DFT results

[r2SCAN meta-GGA] Mn23Th6 (Fm-3m, cubic): E_f = -0.04 eV/atom
[DFT (PBEsol)] Bi6NbO12 (R-3, rhombohedral): E_f = -1.49 eV/atom
[r2SCAN meta-GGA] Y2MgN (Cmcm), no spin: E_f = -0.96 eV/atom
[r2SCAN meta-GGA] B2 AlRu (Pm-3m, cubic): E_f = -0.71 eV/atom [experiment: formation enthalpy -124.1 kJ/mol (powder, direct synthesis calorimetry)]
[r2SCAN+rVV10] Ga4Se (I4/m): E_f = 0.07 eV/atom
[r2SCAN meta-GGA] LaCu2Sn2 (P4/nmm): E_f = -0.50 eV/atom
[HSE06 hybrid DFT] Cu2GaInSe5Zn (C2221, orthorhombic): E_f = -0.66 eV/atom
[r2SCAN meta-GGA] TiTaMo (I4mm): E_f = -0.07 eV/atom
[r2SCAN+U] La3Mo2O10 (P1, triclinic): E_f = -2.99 eV/atom
[r2SCAN meta-GGA] Ag2ZnSiTe4 (I-4): E_f = -0.23 eV/atom
[r2SCAN+U] BaMn2O9P2 (C2, monoclinic): E_f = -2.57 eV/atom
[r2SCAN meta-GGA] LiPt (P-6m2, hexagonal): E_f = -0.64 eV/atom
[r2SCAN meta-GGA] ErV3Co3Sn6 (P6mm): E_f = -0.15 eV/atom
[DFT (PBEsol)] B2 CoGa: E_f = -0.33 eV/atom [experiment: formation enthalpy -71 kJ/mol (B2)]
[r2SCAN+rVV10] HgTe2Y3 (Immm, orthorhombic): E_f = -1.25 eV/atom
[r2SCAN+rVV10] Ca4Se3Te (R3m, rhombohedral): E_f = -1.88 eV/atom